- Ba₃S₂Se in P6̄m2: DFT (PBEsol) hole eff. mass (directional harmonic avg.) 1.762 m0, VRH shear modulus G 22.21 GPa, isotropic Young's modulus in the Voigt–Reuss–Hill (VRH) scheme 56.91 GPa, elastic tensor component C11 66.50 GPa, elastic tensor component C12 31.24 GPa
- In₄SeS₃ in Pm, sheared by +1.2% between the [001] and [010] axes: DFT (PBE) (remark: doubtful: it relaxed to a cell whose proportions differ from the given one's by over 8%) hole eff. mass (directional harmonic avg.) 0.689 m0, elastic strain energy 0.178 meV/atom, shear stress component 0.178 GPa
- W₂TeO₉ in Imma, ordered Imma structure with 67% unlike-atom pairs: DFT (PBE) (remark: doubtful) hole eff. mass (directional harmonic avg.) 1.851 m0
- SnGe₂SiO₈ in C2/m, (001) plane strained biaxially by -3%: DFT (LDA) hole eff. mass (directional harmonic avg.) 1.525 m0, elastic strain energy 21.98 meV/atom, ⟨σ_∥⟩ (tension positive) -12.73 GPa
- HfZr₃O₈ in R3̄m: DFT (PBE) hole eff. mass (directional harmonic avg.) 0.716 m0
- Li₄Cl₃Br in C2/m, +2.4% equibiaxial strain in (010), other strain components zero: DFT (PBEsol) (remark: doubtful) hole eff. mass (directional harmonic avg.) 1.006 m0
- TaSbV2O10 in P4, +1.6% biaxial strain in the (001) plane, other dimensions held: DFT (PBEsol) (remark: doubtful) hole eff. mass (directional harmonic avg.) 1.797 m0
- cubic cesium lead tribromide in Pm3̄m, at a pressure of 4.5 GPa: DFT (LDA) hole eff. mass (directional harmonic avg.) 0.073 m0; vs observed: CsPbBr3 (Pnma) at ambient pressure: hole mass 0.24 m_e (single crystal, angle-resolved photoelectron spectroscopy)
- Cu4InGa3O8 in P-3m1, +2.25% shear strain between [11-20] and [0001]: DFT (r2SCAN) (remark: doubtful) hole eff. mass (directional harmonic avg.) 3.367 m0
- SiGe₃O₈ in Immm, (001) plane strained biaxially by -3%: PBEsol+D3 hole eff. mass (directional harmonic avg.) 1.261 m0, elastic strain energy 39.20 meV/atom, ⟨σ_∥⟩ (tension positive) -24.55 GPa
- InGaAlAs₃ in P1: DFT (PBEsol) hole eff. mass (directional harmonic avg.) 0.101 m0, energy per atom referenced to the Cm atomic arrangement 1.928 meV/atom
- Pb2ZrTiO6 in P4/mmm: DFT (LDA) hole eff. mass (directional harmonic avg.) 0.414 m0